Simulation summary

matlockite-type lead fluorobromide was studied in BLYP (remark: it relaxed far from the starting structure), where its formation energy equals -1.74 eV/atom.
When SrO (Fm-3m) is measured, a = 5.14 Å. rock-salt strontium oxide [No. 225] was studied in BLYP, where its a-axis lattice constant equals 5.248 Å.
Experiment gives TiS2 (P-3m1) a formation enthalpy of -407.1 kJ/mol (hexagonal, 298 K). Within LAK, 1T-titanium disulfide is found to have a formation energy of -1.47 eV/atom.
Within DFT-PBE, barium tetratitanate [No. 59] is found to have an optical dielectric constant of 5.67.
When CaSnO3 (Pnma) is measured, the bulk modulus is 163 GPa. Within DFT-PBE, orthorhombic calcium stannate is found to have a bulk modulus B of 143 GPa.
Within MACE-MPA-0 (a learned potential that was trained on PBE), at its own relaxed structure and not DFT's, Heusler Ru2TiSn [Fm-3m] is found to have a formation energy of -0.60 eV/atom.
Experiment gives B4C (R-3m) a band gap of 2.09 eV (boron carbide, exact stoichiometry not stated; later revised value). Within PBEsol with ACBN0's U's, rhombohedral boron carbide (with r2SCAN cell and atomic positions) is found to have a calculated band gap Eg of 1.37 eV.
Within vdW-DF3-opt2, Fe2Ge3 [P-4c2] is found to have a volume per atom of 13.5 Å³/atom.
Measurements on AgInSe2 (I-42d) find a formation enthalpy of -241.8 kJ/mol. tetragonal silver indium selenide was studied in revTPSS, where its formation energy equals -0.33 eV/atom.
Experiment gives Mo2S3 (P21/m) a volume of 16.48 Å³/atom (diffraction). Mo2S3 [P21/m] was studied in AM05, where its volume per atom equals 15.9 Å³/atom.
Experiment gives LiCl (Fm-3m) a bulk modulus of 29.68 GPa (NaCl structure, ultrasonic). rock-salt lithium chloride [No. 225] was studied in r2SCANh, where its bulk modulus B equals 35 GPa.
In experiments on SmAlO3 (Pnma), the volume is 10.46 Å³/atom (diffraction). samarium aluminate perovskite was studied in BEEF-vdW, where its volume per atom equals 10.8 Å³/atom.
When Y2Ti2O7 (Fd-3m) is measured, the volume is 11.70 Å³/atom (293 K, diffraction). Within DFT-PBE, pyrochlore yttrium dititanate is found to have a volume per atom of 11.9 Å³/atom.
enargite-type copper thiophosphate (with r2SCAN cell and atomic positions) was studied in PBEsol-1/2, where its calculated band gap Eg equals 1.75 eV.
Measurements on SrIn2O4 (Pnma) find a volume of 13.10 Å³/atom (diffraction). CaFe2O4-type strontium indate was studied in BEEF-vdW, where its volume per atom equals 13.9 Å³/atom.
As measured, ScAl3 (Pm-3m) has a bulk modulus of 99 GPa (L1_2, 298 K). L12 scandium trialuminide was studied in AM05, where its bulk modulus B equals 94 GPa.
Measurements on MgMoO4 (C2/m) find a volume of 13.23 Å³/atom (293 K, diffraction). Within DFT-PBE, wolframite-type magnesium molybdate is found to have a volume per atom of 11.2 Å³/atom.
As measured, CuI (F-43m) has a formation enthalpy of -67.8 kJ/mol (marshite, 298 K). marshite (copper(I) iodide) was studied in PET-MAD (a learned potential that was trained on r2SCAN), at its own relaxed structure and not DFT's, where its formation energy equals -0.19 eV/atom.
KSbSe₂ [No. 2] was studied in DFT-PBE, where its formation energy equals -0.71 eV/atom.
In the lab, CrAs (Pnma) shows a volume of 15.57 Å³/atom (diffraction). chromium arsenide [No. 62] was studied in BLYP, where its volume per atom equals 17.3 Å³/atom.
Measurements on BeCl2 (Ibam) find a = 5.285, b = 9.807, c = 5.227 Å (diffraction, on the paper's own axes). Within DFT-HSE06, alpha-BeCl2 [Ibam] is found to have an a-axis lattice constant of 6.053 Å, a lattice parameter b of 11.070 Å and a c lattice constant of 5.226 Å.
As measured, NiAl (Pm-3m) has a bulk modulus of 158 GPa. Within OFR2, beta-nickel monoaluminide is found to have a bulk modulus B of 174 GPa.
Within MS2, cerium vanadate [No. 141] is found to have an isotropic modulus of rigidity of 38.1 GPa, a Young's modulus of a randomly oriented polycrystal of 102 GPa, an isotropic Poisson's ratio of 0.343, a single-crystal elastic constant C11 of 195 GPa, a single-crystal elastic constant C12 of 33.2 GPa and a single-crystal elastic constant C13 of 70.8 GPa.
In experiments on MgV2O6 (C2/m), the formation enthalpy is -2200 kJ/mol (298 K, Kubaschewski's thermochemical tables). brannerite-type magnesium metavanadate [No. 12] was studied in DFT (LDA), where its formation energy equals -2.75 eV/atom.